At the GGA-PBEsol level, W₃Al (space group Fm3̄m, No. 225) shows a volume of 15.4 Å³/atom.
According to PBE+D3, Cu₃PAs (space group P6̄m2, No. 187) has a volume of 17.3 Å³/atom.
According to PBE+D3(BJ), ordered CdS₀.₅Se₀.₂₅Te₀.₂₅ (space group Pm, No. 6) (at a pressure of 2 GPa) has a volume of 27.3 Å³/atom.
At the SevenNet-0 (machine-learned potential) level, Ni₄PtSi₁₀ (space group R3̄m, No. 166) shows a volume of 13.9 Å³/atom.
According to GGA-PBE, VNbTa₂O₁₀ (space group Pm, No. 6) (-1% (100) biaxial strain) has a volume of 13.6 Å³/atom.
At the r²SCAN level, ordered Ta₀.₅Nb₀.₅N (space group P3m1, No. 156) (at a pressure of 5 GPa) shows a volume of 12.8 Å³/atom.
At the MACE-MPA-0 (machine-learned potential) level, SnHfSrBaO₆ (space group P4₂/mmc, No. 131) shows a volume of 14.4 Å³/atom.
At the BKS (force field) level, silicon dioxide (SiO₂) (space group Fddd, No. 70) (uniaxially strained by -0.5% along [100]) shows a volume of 13.7 Å³/atom. In experiments on unstrained SiO2 (P3121), the volume is 12.56 Å³/atom (diffraction).
At the GGA-PBE level, ordered Sn₀.₁Si₀.₄Ge₀.₅ (space group R3m, No. 160) (+2% (112̄0) biaxial strain) shows a volume of 24.2 Å³/atom.
According to GGA-PBEsol, FeBi (space group Cmcm) (remark: not the ground state) has a volume of 19.3 Å³/atom.
At the rigid-ion Morse (force field) level, SnSi2O6 (space group C2) (+1% uniaxial strain along [100]) shows a volume of 14.9 Å³/atom.
At the GGA-PBE level, ordered CaSe₀.₅Te₀.₅ (space group R3̄m, No. 166) (-1% (101̄0) biaxial strain) shows a volume of 29.1 Å³/atom.